Computed values

- Ti2CSi (space group Pmm2): MACE-MPA-0 (machine-learned potential) arithmetic mean of the Voigt and Reuss shear moduli 19.65 GPa, Young's modulus E in the Hill approximation 55.99 GPa, isotropic Poisson ratio (VRH) 0.425, longitudinal wave velocity of the polycrystalline aggregate 5.979 km/s, isotropic aggregate VS 2.159 km/s, Debye temperature (elastic) 307.6 K
- Mn2P (space group P-62m), spins ferromagnetic: DFT (r2SCAN) density of states within about 0.2 eV of the Fermi energy 0.630 states/eV per atom, spin polarisation near the Fermi level -78.53 %, largest local magnetic moment (spin contribution) 3.124 Bohr magnetons [expt.: Mn2P (P-62m): ordered moment = 0.84 μB (powder, for Mn, neutron diffraction)]
- WZ indium arsenide, +1% uniaxial strain along [1-100]: GFN1-xTB (tight binding) V/N 28.2 A^3/atom [expt.: unstrained InAs (F-43m): volume = 27.79 Å³/atom (diffraction)]
- AlGa6P4As3 (space group R3m): WC hole eff. mass (directional harmonic avg.) 0.178 m_e
- In2PAs (space group Cm), +0.8% biaxial strain in the (001) plane: DFT-PBEsol strain energy 1.234 meV/atom, mean in-plane stress σ∥ (positive = tensile) 0.948 GPa
- TaGaCGe (space group R3m), on the lattice of GaVCGe: DFT-PBEsol calculated E_gap 0.00 eV
- RuLaKO4 (space group I4mm), +1.5% biaxial strain in the (001) plane: revPBE V/N 14.4 A^3/atom
- MoWN2 (space group Imm2), -2.4% uniaxial strain along [010]: DFT-PBE density of states within about 0.4 eV of the Fermi energy 0.541 states/eV per atom, strain energy 10.72 meV/atom, longitudinal stress in uniaxial tension (+) or compression (−) -14.05 GPa
- Mo2HfSrP6 (space group Pma2): PET-OMAD-S (machine-learned potential) frequency of the lowest Γ-point optical mode (negative values denote imaginary frequencies) -174.7 cm^-1
- gamma-copper(I) bromide, +2% biaxial strain in the (111) plane, other dimensions held: DFT-PBEsol hole eff. mass (directional harmonic avg.) 0.346 m_e, strain energy 4.916 meV/atom, mean in-plane stress σ∥ (positive = tensile) 2.242 GPa [expt.: unstrained CuBr (F-43m): hole mass = 1.4 m_e]
- ScAl3N4 (space group Pm-3m): PET-OMAD-S (machine-learned potential) bulk modulus B 248 GPa
- Ga4In4Se6TeS (space group Amm2), +1% uniaxial strain along [010]: DFT-PBE V/N 27.3 A^3/atom
- Li2S (lithium sulfide) (space group Pn-3m): DFT (r2SCAN) (remark: doubtful) hole eff. mass (directional harmonic avg.) 2.359 m_e
- Ca6P3Br2Cl (space group P31m): PET-OMAD-S (machine-learned potential) formation energy from the elements -1.62 eV atom⁻¹
- Ga2SeS, isolated sheet: HSE06@PBE (remark: doubtful) electron affinity (EA) 3.56 eV
- Ge11C (space group P3m1), +1.6% biaxial strain in the (0001) plane: GFN1-xTB (tight binding) density of states within about 0.4 eV of the Fermi energy 0.156 states/eV per atom, strain energy 5.468 meV/atom, mean in-plane stress σ∥ (positive = tensile) 2.283 GPa
- MgZnPI (space group P3m1): SevenNet-0 (machine-learned potential) V/N 29.9 A^3/atom
- Al2NP (space group P-6m2): PBE+D3(BJ) unit cell dimension a 3.604 Å, c lattice constant 6.838 Å, mass density 2.136 g/cm3, average nearest-neighbor distance 2.081 Å
- InSbSTe2, sheet: DFT-PBE average nearest-neighbor distance 2.877 Å, vertical distance between the top and bottom atoms 6.989 Å, unit cell dimension a 4.145 Å, avg. NN distance at the In site (3 neighbors) 2.635 Å
- GeSi5N8 (space group R-3m): HSE06@PBE calculated E_gap 3.71 eV
- SnHfPb2O6 (space group P4/m): MACE-MPA-0 (machine-learned potential) V/N 14.1 A^3/atom
- AlGaInP3 (space group P3m1): PW91 formation energy from the elements -0.42 eV atom⁻¹
- TaRuBa2O6 (space group P4/mmm): DFT-PBEsol V/N 13.2 A^3/atom
- La2Be3P4 (space group P-6m2): PBE+D3 (remark: doubtful; without LO-TO splitting) top zone-centre optical mode 844 cm^-1